First-principles data

formula & space group & case & measured & functional & remark & result \\
\hline
ZrSnO4 & I-4m2 & +0.8% biaxial strain in the (001) plane & - & GLLB-SC & - & calculated bandgap energy 5.84 eV \\
InAuHf & F$\bar{4}$3m, cubic & - & - & evGW@r2SCAN & - & calculated lowest direct band-gap energy E$_{dir}$ 1.325 eV \\
ordered Mg$_{0.75}$Zn$_{0.25}$S & I$\bar{4}$2m, tetragonal & in the Mg$_3$ZnSe$_4$ lattice & - & r2SCAN meta-GGA & - & average distance from each atom to its closest neighbor 2.507 Å; ⟨d$_{NN}$⟩ (S site, 4-fold coordination) 2.546 Å \\
Hg2GeSiAs4 & I-42m & - & - & PET-MAD-S 1.6 (machine-learned potential) & without LO-TO splitting & highest-frequency Γ mode without LO–TO splitting 366 cm^-1 \\
Ba2ScHfO6 & Fm-3m & - & - & HSE06 hybrid DFT & doubtful: it includes the strain energy of another functional's geometry & formation energy from the elements -3.18 eV/atom \\
W$_2$ZrN$_3$ & R32, rhombohedral & - & - & PET-MAD-S 1.6 (machine-learned potential) & - & average volume per atom 10.7 Å^3/atom \\
AuRbC$_2$ & P4/mmm, tetragonal & uniaxially strained by -4.5% along [001], zero transverse strain & - & HSE06 hybrid DFT & - & calculated lowest direct band-gap energy E$_{dir}$ 2.647 eV \\
Nb$_5$Ge & Cmmm, orthorhombic & - & - & BLYP & - & calculated bandgap energy 0.00 eV \\
TiZnAg$_2$Te$_4$ & I$\bar{4}$, tetragonal & - & - & DFT-LDA & - & formation energy from the elements -0.25 eV/atom \\
Al$_2$BiSe & R$\bar{3}$m, No. 166 & - & - & GGA-PBEsol & without LO-TO splitting & highest-frequency Γ mode without LO–TO splitting 253 cm^-1 \\
Ta$_2$ZrNbSi$_2$ & Fmm2, orthorhombic & - & - & r2SCAN meta-GGA & - & mass per unit volume 9.927 g/cm3; average distance from each atom to its closest neighbor 2.636 Å; a-axis length 5.123 Å; unit cell dimension b 8.948 Å; cell length c 8.790 Å; ⟨d$_{NN}$⟩ (Nb site, 15-fold coordination) 3.063 Å \\
TiW4 & I4/m & - & - & MACE-MPA-0 (machine-learned potential) & - & formation energy from the elements -0.08 eV/atom \\
WTiC$_2$ & R3m, rhombohedral & - & - & r2SCAN+rVV10 & - & formation energy from the elements -0.64 eV/atom \\
ZrTiPdPtSi2 & I212121 & - & - & r2SCAN+D3(BJ) & doubtful & electron band mass 1.27 m_e \\
Pd$_9$AlMn$_2$ & P$\bar{3}$m1, trigonal & - & - & GGA-PBEsol & - & ΔH$_{mix}$ relative to MnPd$_3$ (Pm$\bar{3}$m) and AlPd$_3$ (Pm$\bar{3}$m) -3.491 meV/atom; VRH Poisson's ratio 0.337; aggregate compressional wave velocity V$_P$ 5.106 km/s; transverse elastic wave velocity in the polycrystal 2.530 km/s; θ$_D$^el 348.7 K \\
rhombohedral boron nitride & - & - & a = 2.504, c = 10.01 Å (rhombohedral, hexagonal axes), density 2.25 g/cm³ (rhombohedral) & r2SCAN+rVV10 & - & a-axis length 2.502 Å; cell length c 9.681 Å; mass per unit volume 2.355 g/cm3; average distance from each atom to its closest neighbor 1.445 Å; minimum distance from N to its nearest neighbors 1.445 Å; longest N–neighbour distance in the first coordination sphere 1.445 Å \\
Ga$_3$SbNAs$_3$ & Amm2, orthorhombic & - & - & PET-MAD-S 1.6 (machine-learned potential) & - & average volume per atom 21.0 Å^3/atom \\
In$_3$Te$_4$ & R$\bar{3}$m, rhombohedral & uniaxially strained by +0.75% along [1$\bar{1}$00] & - & HISS+SOC & - & electronic DOS in a window of about ±0.2 eV centered on the Fermi energy 0.172 states/eV per atom \\
TiRuGe & P-6m2 & - & - & SevenNet-l3i5 (machine-learned potential) & - & softest optical mode frequency at q = 0 (negative if unstable) -51.22 cm^-1 \\
Fe$_3$Ge & Fm$\bar{3}$m, cubic & - & Fe3Ge (Pm-3m): ordered moment 2.2 μB (for Fe, by magnetisation measurements) & DFT-LDA & - & electronic DOS in a window of about ±0.2 eV centered on the Fermi energy 1.029 states/eV per atom; average electron speed at the Fermi level 2.010 10⁵ m/s; spin polarization around the Fermi energy 10.68 %; max. atomic spin moment m$_s$ 2.391 Bohr magnetons \\
GaTiSi & Cmcm, orthorhombic & +2.4% biaxial strain in (001), no Poisson relaxation & - & DFT-LDA & - & calculated bandgap energy 0.00 eV \\
YLi$_2$NaP$_2$ & P$\bar{3}$m1, trigonal & in the NaLi$_2$YAs$_2$ lattice & - & r2SCAN meta-GGA & - & average distance from each atom to its closest neighbor 2.660 Å; ⟨d$_{NN}$⟩ (P site, 3-fold coordination) 2.536 Å \\
CuNiSb$_2$ & P$\bar{3}$m1, trigonal & -2% (11$\bar{2}$0) biaxial strain & - & TPSS & - & electronic DOS in a window of about ±0.2 eV centered on the Fermi energy 0.371 states/eV per atom; average electron speed at the Fermi level 7.478 10⁵ m/s \\
RhMo & Cmmm, orthorhombic & - & - & r2SCAN+D3(BJ) & - & electronic DOS in a window of about ±0.2 eV centered on the Fermi energy 0.863 states/eV per atom; average electron speed at the Fermi level 3.714 10⁵ m/s \\